## HfTa2S5Se (space group P3m1)
PBE+D3(BJ) results
volume: 19.9 Å³/atom

## Fe3Pt2Ni3 (space group Pmmm)
GGA-PBE results
calculated band gap: 0.00 eV

## Ba2BiTaO6 (space group I4/m)
DFT-LDA results
formation energy: -2.90 eV/atom

## TaZrSe2 (space group P-6m2)
r²SCAN results
volume: 21.8 Å³/atom

## cubic PbTiO3
PBE0 results
calculated band gap: 3.47 eV

## Be3ZnO3Se (space group Pm)
GGA-PBEsol results
mean electron effective mass: 0.37 m_e

## α2-Ti3Ga, uniaxially strained by +1.5% along [11-20], zero transverse strain
r²SCAN results
energy relative to the unstrained cell: 1.991 meV/atom
uniaxial stress, positive in tension: 2.700 GPa

## IrPt3Ge2Si2 (space group Pm), (001) plane strained biaxially by +1%
GGA-PBE results
longest distance from Pt to its first shell of neighbours: 3.169 Å
strain normal to the (001) plane: -0.969 %

## HfVSe4, sheet, uniaxial strain of -0.5% parallel to the shortest primitive vector
GGA-PBEsol results
transverse strain in the plane: 0.085 %

## Ta3WMo2 (space group Amm2)
PET-OMat-S (machine-learned potential) results
volume: 17.0 Å³/atom

## SiGe (space group Fm-3m)
rev-vdW-DF2 results
remark: doubtful
density of states within about 0.4 eV of the Fermi level: 0.514 states/eV per atom

## quartz-type GeO2
r²SCAN results
remark: doubtful: it includes the strain energy of another functional's geometry
formation energy: -1.75 eV/atom
experimental value: formation enthalpy -550 kJ/mol, or -1.9 eV/atom (298 K, thermochemical tables)

## 4H-Ge (space group P63/mmc), -1% biaxial strain in the (0001) plane
GGA-PBEsol results
energy relative to the unstrained cell: 2.356 meV/atom
mean in-plane stress, positive in tension: -1.637 GPa

## PbSi4C5 (space group R3m)
GFN1-xTB (tight binding) results
volume: 12.3 Å³/atom

## Cu3PS4 (space group Pm), (001) plane strained biaxially by -0.8%
GGA-PBEsol results
density of states within about 0.2 eV of the Fermi level: 0.368 states/eV per atom
energy relative to the unstrained cell: 1.453 meV/atom

## SnGeS3Se (space group P1), (001) plane strained biaxially by +3%
SevenNet-l3i5 (machine-learned potential) results
volume: 30.3 Å³/atom

## Li2SrGa2 (space group I4/mmm), +2% biaxial strain in the (001) plane
SCAN results
density of states within about 0.2 eV of the Fermi level: 0.297 states/eV per atom
energy relative to the unstrained cell: 2.875 meV/atom
mean in-plane stress, positive in tension: 1.145 GPa

## TiAl3N4 (space group P-43m)
DFT-LDA results
volume: 10.6 Å³/atom

## TlBiI4 (space group Cmmm)
GGA-PBE results
remark: doubtful: it includes the strain energy of another functional's geometry
formation energy: -0.62 eV/atom

## Zn4GeSiO8 (space group I-4)
GGA-PBEsol results
bulk modulus: 130 GPa

## ZrNbTi2O8 (space group C222), (010) plane strained biaxially by +0.8%
GGA-PBE results
remark: doubtful
spin polarisation near the Fermi level: 33.90 %
largest spin moment on one atom: 0.201 μB

## ScAlNb2O8 (space group C222), (010) plane strained biaxially by +1.2%
GGA-PBEsol results
remark: doubtful
hole mass (harmonic mean over directions): 3.320 m_e

## Pb2HfZrO6 (space group P4/mmm)
MACE-MPA-0 (machine-learned potential) results
elastic constant C44: 65.86 GPa
Poisson's ratio (Hill average): 0.293
longitudinal speed of sound in a polycrystal: 5.548 km/s
transverse speed of sound in a polycrystal: 3.004 km/s
elastic Debye temperature: 408.1 K

## Hf2TiO6 (space group Immm), at 2 GPa
GGA-PBEsol results
volume: 10.1 Å³/atom